Simulation summary

According to HSE, the (110) surface of Ti2MoAl [P4/mmm] (13.7 Å thick layer) has a computed band gap Eg of 0.0 eV.

At the r²SCAN level, a neutral Hf vacancy in HfTiC2 [P4/nmm] (32-atom supercell, elemental reference states) shows an E_form of 9.5 eV.

According to GGA-PBEsol, the (100) surface of PdAuAgIn [I-4m2] (8.3 Å film) has a surface energy per unit area of 1.2 J/m².

At the LDA level, a neutral Rh vacancy (site 1 of 3) in Ir2Rh3 [P-1] (30-atom cell, Rh-rich growth conditions) (remark: doubtful: it includes the strain energy of another functional's geometry) shows an E_form of 2.7 eV.

According to r2SCAN-L, a neutral C interstitial in Ta2Mo3CrC6 [P3m1] (48-atom cell) has a DOS within ~0.4 eV of EF of 0.359 states/eV per atom.

According to r2SCAN+D3(BJ), a 2D sheet of AsP5 [Cm] (1L nanosheet) has a cleaving energy of 0.4 J/m².

At the HSE level, Nb5WMo4 [P4/mmm] shows a computed band gap Eg of 0.0 eV.

According to r²SCAN, a slab cut parallel to the (010) plane of Co2Ge3 (roughly 10 Å in thickness, outermost Ge sites occupied by Si) has a workfunction of 4.7 eV.

According to LDA, Cu6BiPS8 [F-43m] (remark: doubtful: it includes the strain energy of another functional's geometry) has a mixing enthalpy with respect to P-43m Cu3BiS4 and P-43m Cu3PS4 of 45.78 meV/atom.

According to HSE, the (110) surface of TiVMoCo [F-43m] (4.2 Å thick layer) (remark: doubtful: it includes the strain energy of another functional's geometry) has a surface energy per unit area of 2.6 J/m².

At the MS1 level, a neutral Rh vacancy in RhHg2 [P4/mmm] (24-atom cell, Rh-rich) (remark: doubtful: it includes the strain energy of another functional's geometry) shows an E_form of 0.6 eV.

At the GGA-PBEsol level, the (010) surface of SrCF [C2/m] (4.1 Å thick layer) shows a surface energy per unit area of 0.6 J/m².

At the HSE level, wurtzite InAs [P63mc] shows a computed band gap Eg of 0.4 eV. When InAs (wurtzite, P63mc) is measured, the band gap is 0.44 eV (nanostructure, 300 K, polarized photocurrent spectroscopy).

At the HISS level, the (100) surface of La3Mn2N5 [Immm] (7.2 Å film) (remark: not the ground state; doubtful: this k-mesh is coarse for a metal) shows a workfunction of 3.1 eV.

At the HISS level, the (001) surface of YFeF6 [Fm-3m] (4.1 Å film) shows a net magnetic moment μ of 0.6 Bohr magnetons per atom.

At the r²SCAN level, ThPbBr6 [P-31c] (remark: doubtful) shows an average electron effective mass of 1.46 m_e.